formula & space group & system & method & result & measured \\
\hline
galena (PbS) & Fm$\bar{3}$m, cubic & geometry: r2SCAN-rVV10 & AFQMC & E$_{coh}$ 3.78 eV/atom & cohesive energy = 570 kJ/mol, or 2.95 eV per atom (heats of formation) \\
triclinic CuO$_4$W & P$\bar{1}$, triclinic & - & HSEsol & single-crystal elastic constant C33 209 GPa; single-crystal elastic constant C44 84.0 GPa; single-crystal elastic constant C66 81.2 GPa & - \\
Ba4Au3Ge20 & Pm-3n & - & r²SCAN+rVV10 & unit cell dimension a 10.789 Å & a = 10.799 Å (diffraction) \\
Ag$_2$KPS$_4$ & I$\bar{4}$2m, tetragonal & - & MS2 & V/N 22.6 Å^3/atom & volume = 22.56 Å³/atom (diffraction) \\
ScAu & Pm-3m & - & r²SCANh & V/N 19.3 Å^3/atom & volume = 19.14 Å³/atom (diffraction) \\
Ba$_2$In$_2$Se$_5$ & Pbca, orthorhombic & - & AM05 & formation energy per atom -1.26 eV/atom & - \\
FeNbSb & F$\bar{4}$3m, cubic & - & revPBE+D3 & net magnetization 0.00 Bohr magnetons per atom & - \\
BaGa$_4$Se$_7$ & Pc, monoclinic & - & vdW-DF3-opt2 & unit cell dimension a 7.672 Å; b-axis length 6.547 Å; unit-cell edge length c 14.718 Å; crystallographic angle β 121.18 deg & a = 7.625, b = 6.511, c = 14.702 Å (X-ray diffraction, on the paper's own axes) \\
rock-salt FK & - & - & revTPSS & unit cell dimension a 5.390 Å & a = 5.347 Å (298 K) \\
CRe$_2$ & P6$_3$/mmc, hexagonal & - & r²SCAN0 & unit cell dimension a 2.829 Å; unit-cell edge length c 9.758 Å & a = 2.842, c = 9.858 Å (powder XRD) \\
Cr2(SO4)3 & R-3 & - & r²SCANh & V/N 12.4 Å^3/atom & volume = 12.30 Å³/atom (diffraction) \\
FeAl & Pm-3m & - & BLYP & unit cell dimension a 2.899 Å & a = 2.9 Å (CsCl type) \\